First-principles data

DFT (PBEsol) gives hexagonal GaInO₃ (P6₃/mmc, #194) a bulk modulus of 186 GPa.
PET-OMat-S (machine-learned potential) gives NbZrTi₂Ge₂Si₆ (C222, #21) (under biaxial strain of +1.6% in the (010) plane, other dimensions fixed) an energy relative to the unstrained cell of 7.203 meV/atom and a mean in-plane stress, positive in tension of 4.451 GPa.
PET-MAD-S 1.6 (machine-learned potential) predicts that AlLa₂As₃ (P6̄m2, #187) has an energy of formation of -1.01 eV/atom.
DFT (r2SCAN) predicts that Fe₂Na₃F₇ (I4/mmm, #139) has a net moment of 0.00 μB/atom.
DFT (PBE) gives InGaN2 (P3m1) a mean electron mass of 0.07 m_e.
DFT (r2SCAN) predicts that CdZnMg₄O₆ (Pm, #6) (biaxial ε_∥ = -1%, (001) plane) has an energy relative to the unstrained cell of 2.376 meV/atom and a mean in-plane stress, positive in tension of -3.776 GPa.
DFT (r2SCAN) gives Mn₂Sc₂Ca₄O₁₁ (P4/mmm, #123) (remark: not the ground state) a largest spin moment on one atom of 2.382 μB.
GFN1-xTB (tight binding) predicts that Ni₂CoRuSi₈ (R3̄m, #166) has a volume of 14.9 Å³/atom.
r2SCAN+rVV10 predicts that K₂BaS₂ (P3̄m1, #164) (uniaxial [112̄0] strain of +0.5%) (remark: doubtful) has a hole mass (harmonic mean over directions) of 2.554 m_e.
DFT (PBE) predicts that fluorite-type CuAl₂ (Fm3̄m, #225) has an elastic constant C44 of 61.28 GPa, a Poisson's ratio (Hill average) of 0.262, a longitudinal speed of sound in a polycrystal of 6.437 km/s, a transverse speed of sound in a polycrystal of 3.657 km/s and an elastic Debye temperature of 478.4 K. In the lab, CuAl2 (I4/mcm) shows a Poisson's ratio of 0.34 and a Debye temperature of 402 K (single crystal, from elastic constants, pulse-echo-overlap elastic constants at 4.2 K).
DFT (PBE) predicts that ordered Si₀.₅Ge₀.₅ (P6̄m2, #187) has a lattice constant a of 3.944 Å, a lattice constant c of 6.509 Å, a density of 3.815 g/cm³ and a mean distance to the nearest neighbour of 2.399 Å.
DFT (PBE) predicts that HfZnP₂ (R3m, #160) (pressure: 4 GPa) (remark: without LO-TO splitting) has a top optical phonon of 376 cm-1.
DFT (PBEsol) gives GaInNSb (Pmc2₁, #26) (uniaxial [001] strain of +2%) a volume of 21.2 Å³/atom.
DFT (PBE) gives L12 ScGa3 (Pm-3m) (on the lattice of ScAl3) a bulk modulus of 77 GPa.
GFN1-xTB (tight binding) gives zinc-blende GaAs a volume of 24.1 Å³/atom. Measurements on it find a volume of 22.59 Å³/atom (diffraction).
DFT (PBE) predicts that V₄NdSi₁₂ (Im3̄, #204) has a lattice constant a of 8.485 Å.
DFT (PBE) predicts that LaCoO2Te (Pmm2) has a volume of 19.2 Å³/atom.
SevenNet-0 (machine-learned potential) gives AlY₃O₆ (R3, #146) an energy of formation of -3.35 eV/atom.
r2SCAN+rVV10 predicts that α-SnO (P4/nmm) has a volume of 17.1 Å³/atom. Experimentally, it has a volume of 18.13 Å³/atom (296 K, diffraction).
PET-MAD-S 1.6 (machine-learned potential) gives 4H-ZnSe (P63mc) a volume of 22.8 Å³/atom. In experiments on ZnSe (F-43m), the volume is 22.76 Å³/atom (diffraction).
PW91 gives β-MnO₂ a net moment of 0.00 μB/atom.
DFT (PBEsol) gives LaB₆ (Pm3̄m, #221) (pressure: 5 GPa) (remark: without LO-TO splitting) a top optical phonon of 1341 cm-1. In the lab, LaB6 (Pm-3m) at ambient pressure shows a highest zone-centre phonon of 1256 cm⁻¹ (single crystal, A1g mode, highest of the Raman-active modes, Raman scattering).
DFT (PBEsol) predicts that Bi₄Hg₄CaSr (P2/m, #10) has a volume of 27.6 Å³/atom.
DFT (PBE) predicts that Pd₂LaSi₂ (I4/mmm, #139) has a density of 7.326 g/cm³, a mean distance to the nearest neighbour of 2.624 Å, a lattice constant a of 4.305 Å, a lattice constant c of 9.976 Å and a mean distance from the Pd site to its 4 nearest neighbours of 2.508 Å. Experiment gives it a = 4.284, c = 9.862 Å (ThCr2Si2-type tetragonal, powder X-ray diffraction).
PBEsol+D3(BJ) predicts that ordered Ga₀.₃₇₅Al₀.₆₂₅As (P3m1, #156) (P3m1 ordering, 12% unlike pairs) (remark: doubtful: it includes the strain energy of another functional's geometry) has an energy relative to the P3m1 order with 25% unlike pairs of -0.636 meV/atom.
DFT (r2SCAN) gives Hf2TiMoC4 (C2/m) (-1.5% uniaxial strain along [010]) a density of states within about 0.2 eV of the Fermi level of 0.333 states/eV per atom, an energy relative to the unstrained cell of 3.985 meV/atom and a uniaxial stress, positive in tension of -7.486 GPa.
DFT (PBEsol) gives L12 FeNi₃ (Pm3̄m, #221) a bulk modulus of 226 GPa.
GFN1-xTB (tight binding) predicts that B₄N₃P (Amm2, #38) has a shear modulus (Hill average) of 231.9 GPa, a Young's modulus (Hill average) of 548.2 GPa, a Poisson's ratio (Hill average) of 0.182, a Vickers hardness (empirical estimate) of 35.02 GPa, a longitudinal speed of sound in a polycrystal of 13.57 km/s and a transverse speed of sound in a polycrystal of 8.461 km/s.
DFT (r2SCAN) gives ordered Ta₀.₂₅Nb₀.₇₅P (Cc, #9) (Cc ordering, 50% unlike pairs) an energy relative to the C2 order of 0.171 meV/atom.
DFT (PBEsol) gives WAlCO (P3m1, #156) a volume of 11.6 Å³/atom.
rVV10 gives C14 Mn₂Ti (remark: doubtful: it includes the strain energy of another functional's geometry) an energy of formation of -0.28 eV/atom. As measured, it has a formation enthalpy of -0.2997 eV/atom (298 K, drop calorimetry).
PET-MAD-S 1.6 (machine-learned potential) predicts that Ga₅CoY (P4/mmm, #123) (pressure: 6 GPa) has a lowest optical phonon at the zone centre (negative if imaginary) of 89.58 cm⁻¹.